Calculated properties

Sc3UCo6Ge2 (scandium uranium cobalt germanide) (space group P3m1) | PBEsol+SOC | calculated Eg 0.00 eV
Mg2Pt9Ni (space group P4/mmm) | PBEsol+SOC | electronic density of states near the Fermi level (within about 0.4 eV) 0.979 states/eV per atom
ordered Ba0.25Ca0.75O (space group Cmmm), at 1.5 GPa | r2SCAN meta-GGA | calculated Eg 3.19 eV
CuPS3 (space group P42/mnm), at 1 GPa | r2SCAN meta-GGA | electron effective mass 2.09 m_e
Cu2InBSe4 (space group Fmm2) | r²SCAN0 (remark: doubtful: it includes the strain energy of another functional's geometry) | energy relative to the I-4 ordering 4.248 meV per atom
Ag2AlH5 (silver aluminum hydride) (space group P4/mmm), on the lattice of Na2AlH5 | PBEsol+SOC | electronic density of states near the Fermi level (within about 0.2 eV) 0.069 states/eV per atom
C18H8N4O2 (space group C2/m) | HSE06+D3 | minimum distance from C to its nearest neighbors 1.083 Å | longest C–neighbour distance in the first coordination sphere 1.480 Å
Li4Co7O16 (lithium cobalt oxide) (space group P21) | r²SCAN+rVV10 | largest single-site spin moment (m_max) 2.759 Bohr magnetons
Sn2VMo2S10 (tin vanadium molybdenum sulfide) (space group P-3m1) | rVV10 | E_f -0.59 eV/atom
intermetallic HfCoGa5 (space group P4/mmm) | r2SCAN meta-GGA | volume per atom 15.7 Å³ per atom
intermetallic TiAu6Zn (space group P4/mmm) | DFT (PBEsol) | E_f -0.15 eV/atom
ZrMoSn2S8 (zirconium molybdenum tin sulfide) (space group C2/m), -1.2% uniaxial strain along [100] | GAM | electronic density of states near the Fermi level (within about 0.4 eV) 0.462 states/eV per atom
intermetallic Ti3Ru2Al (space group P4/mmm) | r2SCAN meta-GGA | bulk modulus 181 GPa
GeSeTe (space group I212121) | r2SCAN meta-GGA | volume per atom 32.2 Å³ per atom
MgSc2SnO6 (magnesium scandium tin oxide) (space group P-3m1) | r²SCAN+D3(BJ) | volume per atom 12.2 Å³ per atom
Cu3SbSe4 (space group I-42m), +2% uniaxial strain along [001] | r2SCAN meta-GGA | volume per atom 22.7 Å³ per atom [lab value: unstrained Cu3SbSe4 (I-42m): volume = 22.59 Å³/atom (diffraction)]
Ca2ScNbO6 (space group Fm-3m) | QSGW | calculated Eg 5.65 eV
Sc2Hf5ZrN8 (scandium hafnium zirconium nitride) (space group I4/mmm), -1% biaxial strain in the (110) plane | MACE-MPA-0 (machine-learned potential) | volume per atom 11.5 Å³ per atom
CuAuAl2Te4 (copper gold aluminum telluride) (space group I-4), at 2 GPa | DFT-LDA | hole conductivity effective mass (directional harmonic mean) 0.202 m_e
intermetallic Co5Al6 (space group Immm) | r²SCAN+rVV10 | E_f -0.47 eV/atom
MgAl2HfO6 (space group P-3m1) | SevenNet-l3i5 (machine-learned potential) (remark: doubtful: it includes the strain energy of another functional's geometry) | E_f -2.94 eV/atom
BiAs2InSe2Te4 (space group Pm) | B3LYP (remark: doubtful) | calculated minimum direct band gap 1.005 eV
TiMnV4Mo2 (space group Pmmn), -1.6% biaxial strain in the (001) plane | r2SCAN meta-GGA | electronic density of states near the Fermi level (within about 0.4 eV) 1.026 states/eV per atom | strain energy per atom 6.390 meV per atom | avg. in-plane stress (+ = tension) -4.345 GPa
intermetallic Cr2PtPdNi2 (space group P4/mmm) | r2SCAN meta-GGA (remark: not the ground state; doubtful) | second-order elastic constant C33 318.4 GPa | second-order elastic constant C44 135.9 GPa | Poisson's ratio (Voigt–Reuss–Hill average) 0.318 | longitudinal sound speed in the polycrystalline material 5.731 km s⁻¹ | polycrystalline transverse sound velocity 2.959 km s⁻¹ | Debye temperature from elastic constants 427.0 K